{"compound": "Au2AgZn", "space_group": "P4/mmm", "method": "DFT-PBEsol", "(ρλ)_avg over directions [10⁻¹⁶ Ω m²]": 8.814, "in-plane ρ_0 × λ (⊥ c) [10⁻¹⁶ Ω m²]": 8.154, "c-axis resistivity–mean free path product [10⁻¹⁶ Ω m²]": 10.52, "Hill-averaged Poisson ratio": 0.418, "longitudinal sound speed in the polycrystalline material [km s⁻¹]": 3.469, "S-wave velocity of the polycrystalline material [km s⁻¹]": 1.302}
{"compound": "Ga₃AsSb₂", "space_group": "P3̄m1", "method": "DFT-r2SCAN", "heat of formation [eV per atom]": 0.02}
{"compound": "Cs2YAgBr6", "space_group": "Fm-3m", "method": "WC", "computed smallest direct gap [eV]": 3.437}
{"compound": "CuAu-ordered GaAlN₂", "system": "+2.25% shear strain between [100] and [001]", "method": "DFT-HSE06", "computed smallest direct gap [eV]": 4.182, "energy relative to the unstrained structure [meV atom⁻¹]": 3.040, "shear stress [GPa]": 3.987}
{"compound": "YAu₂", "space_group": "I4/mmm", "method": "optB88-vdW", "heat of formation [eV per atom]": -0.95, "experiment": "formation enthalpy = -253.8 kJ/mol (high-temperature direct synthesis calorimetry)"}
{"compound": "In2S3", "space_group": "R-3c", "system": "+4.5% shear strain between [0001] and [1-100]", "method": "DFT-r2SCAN", "lowest zone-center optical phonon frequency (negative if imaginary) [1/cm]": 62.99}
{"compound": "Ta₂W₂Ru", "space_group": "I4/mmm", "method": "DFT-PBEsol", "average volume per atom [Å³/atom]": 16.0}
{"compound": "Ca₂PbSe₃", "space_group": "P3̄m1", "method": "DFT-HSE06", "computed smallest direct gap [eV]": 2.354, "m_h* (harmonic average over directions) [m_0]": 0.361}
{"compound": "Ba₂Zn₂SiSn", "space_group": "P6̄m2", "method": "DFT-PBEsol", "lowest zone-center optical phonon frequency (negative if imaginary) [1/cm]": 61.67}
{"compound": "BaHfSiO5", "space_group": "C2/c", "method": "OFR2", "heat of formation [eV per atom]": -3.25}
{"compound": "Pd₂PtCu", "space_group": "P4/mmm", "system": "on the lattice of Pd2PtAu", "method": "PBEsol+SOC", "lowest zone-center optical phonon frequency (negative if imaginary) [1/cm]": 82.29}
{"compound": "CsNa2LaCl6", "space_group": "R3", "method": "HISS", "bulk modulus B_0 [GPa]": 14}
{"compound": "Heusler ScCu₂In", "system": "+2% biaxial strain in the (001) plane, other dimensions held", "method": "DFT-r2SCAN", "D(E) averaged from about 0.2 eV below to about 0.2 eV above E_F [states/eV per atom]": 0.362, "mean Fermi velocity ⟨v_F⟩ [10⁵ m/s]": 6.169, "energy relative to the unstrained structure [meV atom⁻¹]": 9.145, "mean in-plane stress (negative in compression) [GPa]": 4.274}
{"compound": "ilmenite-type zinc metatitanate", "space_group": "R3̄", "system": "+2.25% uniaxial strain along [0001]", "method": "r2SCAN+D3(BJ)-ATM", "energy relative to the unstrained structure [meV atom⁻¹]": 3.573, "applied uniaxial stress (σ > 0 for tension) [GPa]": 4.978}
{"compound": "K₂ZrBr₅I", "space_group": "I4mm", "method": "DD-RSH-CAM", "computed smallest direct gap [eV]": 5.002}
{"compound": "CsRbK2Cl4", "space_group": "P2/m", "method": "DFT-HSE06", "electron effective mass [m_0]": 0.44}
{"compound": "Mg3CdO4", "space_group": "C2/m", "method": "DD-r2SCANH", "computed electronic band gap [eV]": 5.46}
{"compound": "Pb₃CdS₂Se₂", "space_group": "R3̄m", "method": "DFT-PBEsol", "Debye temperature (elastic) [K]": 199.2}
{"compound": "BaCaCuAl", "space_group": "R3m", "method": "PET-OMat-S (machine-learned potential)", "G_Hill [GPa]": 6.43, "Hill Young's modulus E_H [GPa]": 17.22, "elastic stiffness coefficient c11 [GPa]": 33.04, "elastic stiffness coefficient c12 [GPa]": 17.09, "elastic stiffness coefficient c13 [GPa]": 11.29, "elastic stiffness coefficient c33 [GPa]": 21.24}
{"compound": "GaAl₇P₈", "space_group": "P3m1", "method": "r2SCAN+rVV10", "computed smallest direct gap [eV]": 2.409}
{"compound": "Rb₃Sc₂AlSb₃H₃", "space_group": "R3", "method": "MS1", "heat of formation [eV per atom]": -0.48}
{"compound": "RhAl₃", "space_group": "P6₃/mmc", "method": "DFT-PBEsol", "computed electronic band gap [eV]": 0.00}
{"compound": "Cu₂GaBS₄", "space_group": "I4̄", "method": "DFT-r2SCAN", "lowest zone-center optical phonon frequency (negative if imaginary) [1/cm]": 89.07, "Tr(κ_L)/3 at 300 K [W/m-K]": 7.012, "κ_L (⊥ c, 300 K) [W/m-K]": 6.755, "lattice thermal conductivity in the c direction at 300 K [W/m-K]": 7.527, "isotopically pure lattice thermal conductivity κ_pure at 300 K, averaged over x, y and z [W/m-K]": 7.090}
{"compound": "CsAgC₂", "space_group": "P4/mmm", "method": "PET-OMat-S (machine-learned potential)", "lowest zone-center optical phonon frequency (negative if imaginary) [1/cm]": 25.86}
{"compound": "Cs₂PbCl₄Br₂", "space_group": "I4/mmm", "method": "DFT-PBEsol", "remark": "without LO-TO splitting", "highest Γ-point phonon frequency [1/cm]": 243}
{"compound": "Sc₂Co₃Ga", "space_group": "R3̄m", "system": "+0.5% uniaxial strain along [1-100]", "method": "DFT-r2SCAN", "lowest zone-center optical phonon frequency (negative if imaginary) [1/cm]": 85.80}
{"compound": "LuScSi2O7", "space_group": "C2", "method": "PET-OMAD-S (machine-learned potential)", "G_Hill [GPa]": 62.44, "Hill Young's modulus E_H [GPa]": 163.1, "highest zone-center phonon frequency of the computed cell [1/cm]": 1078, "E_mix (ref. Sc₂Si₂O₇ and Lu₂Si₂O₇, both C2/m) [meV atom⁻¹]": 2.988, "Hill-averaged Poisson ratio": 0.306, "longitudinal sound speed in the polycrystalline material [km s⁻¹]": 6.774}
{"compound": "Ca₄BiTe₂Br", "space_group": "I4/mmm", "method": "DFT-r2SCAN", "m_h* (harmonic average over directions) [m_0]": 0.506}
{"compound": "Sr₄GeTe₅", "space_group": "I4/mmm", "system": "on the lattice of Sr4SnTe5", "method": "DFT-r2SCAN", "lowest zone-center optical phonon frequency (negative if imaginary) [1/cm]": -139.7, "average ε_∞": 9.390, "mean long-wavelength refractive index": 3.064}
{"compound": "cesium azide (CsN₃)", "space_group": "R3̄m", "method": "DFT-r2SCAN", "computed electronic band gap [eV]": 4.27}
{"compound": "rhombohedral BiAlO3", "space_group": "R3c", "method": "PET-OMat-S (machine-learned potential)", "average volume per atom [Å³/atom]": 11.4}
{"compound": "Mg₂HgZnTe₃Se", "space_group": "Pm", "method": "DFT-PBEsol", "heat of formation [eV per atom]": -0.59}